- C2Cl4N3P in Cmcm, No. 63, at 2 GPa: DFT (LDA) V/N 15.7 Å³/atom
- Ti3O in R32, at 4 GPa: GFN1-xTB (tight binding) V/N 13.7 Å³/atom [observed: Ti3O (P-31c) at ambient pressure: volume = 13.72 Å³/atom (diffraction)]
- intermetallic FeCo4Ga3 in P4/mmm, No. 123: SOGGA11 V/N 12.5 Å³/atom
- lanthanum yttrium oxide La2YO2 in I4/mmm, No. 139, +2.4% uniaxial strain along [100]: DFT-r2SCAN V/N 29.8 Å³/atom